First-principles data

## FeCoPtNi (Pmmm, no. 47), -0.8% (010) biaxial strain
PET-OMat-S (machine-learned potential) results
volume per atom: 12 A^3/atom

## AlSb (I$\bar{4}$m2, no. 119)
PET-OMAD-S (machine-learned potential) results
volume per atom: 23 A^3/atom
observed: AlSb (F-43m): volume 28.86 Å³/atom (diffraction)

## ideal β-cristobalite GeO$_{2}$
AM05 results
volume per atom: 21 A^3/atom
observed: GeO2 (P42/mnm): volume 9.21 Å³/atom (diffraction)

## tetragonal SnF$_{2}$, +2% biaxial (001) strain at constant perpendicular cell length
PBE0@PBE results
computed minimum direct energy gap: 5.608 eV

## B$_{4}$SbAs$_{2}$P (P$\bar{4}$2m, no. 111)
PET-OMat-S (machine-learned potential) results
C44: 124.4 GPa

## Cu$_{3}$In$_{4}$ (I4/mmm, no. 139), -1.5% (100) biaxial strain
DFT-r2SCAN results
unit-cell edge length c: 27.22 Å
crystallographic density D$_{x}$: 8.118 g/cm³
mean nearest-neighbor separation: 2.736 Å
shortest bond length from In to its first coordination sphere: 2.767 Å
distance from In to its farthest first-shell neighbor: 3.512 Å
out-of-plane strain ε$_{⊥}$ for the (100) orientation: 1.950 %

## HgSb3 (I4/mmm), on the lattice of HgBi3
DFT-r2SCAN results
mean carrier speed at the Fermi energy: 10.07 10⁵ m/s

## MnCoPtNi (Pmmm), -2.25% biaxial strain in the (100) plane, other dimensions held
DFT-PBEsol results
mean nearest-neighbor separation: 2.518 Å
shortest bond length from Pt to its first coordination sphere: 2.518 Å
distance from Pt to its farthest first-shell neighbor: 2.539 Å

## GaAlAsSb (P3m1, no. 156), +3.6% uniaxial strain parallel to [1$\bar{1}$00]
PBE+D3 results
energy relative to the unstrained structure: 8.862 meV per atom
tension-positive uniaxial stress: 3.022 GPa

## HgZnS$_{2}$ (R3m, no. 160), +3% (0001) biaxial strain
Stillinger-Weber (force field) results
energy relative to the unstrained structure: 16.47 meV per atom
⟨σ$_{∥}$⟩ (tension positive): 3.868 GPa

## ZnSe (F-43m), on the lattice of ZnS
DFT-r2SCAN results
mean nearest-neighbor separation: 2.334 Å
mean bond length between the Se site and its 4 nearest neighbours: 2.334 Å

## WSnO$_{4}$ (P4/mmm, no. 123)
DFT-r2SCAN results
remark: doubtful: it includes the strain energy of another functional's geometry
enthalpy of formation: -1.7 eV per atom
observed: WSnO4 (phase not stated): formation enthalpy -1163 kJ/mol (298 K)